First-principles data

PbS (Fm-3m), on the lattice of PbSe; LDA; G_H 30.72 GPa; aggregate Young's modulus Y (VRH) 74.19 GPa; elastic stiffness constant C11 103.4 GPa; elastic stiffness constant C12 11.73 GPa; elastic stiffness constant C44 23.38 GPa; vs measured: unstrained PbS (Fm-3m): Young's modulus = 68.95 GPa (polycrystal, PECS sintered, resonant ultrasound spectroscopy), C44 = 24.8 GPa (300 K); unstrained PbS (cubic, Fm-3m): C12 = 29.8 GPa; unstrained PbS (galena, Fm-3m): shear modulus = 32.6 GPa (293 K); unstrained PbS (rock salt, Fm-3m): C11 = 127 GPa (300 K)
BaCu2O2 (#141), (100) biaxial strain, ε = -1.5%; GGA-PBE; V/N 16.8 A^3/atom; vs measured: unstrained BaCu2O2 (I41/amd): volume = 16.48 Å³/atom (diffraction)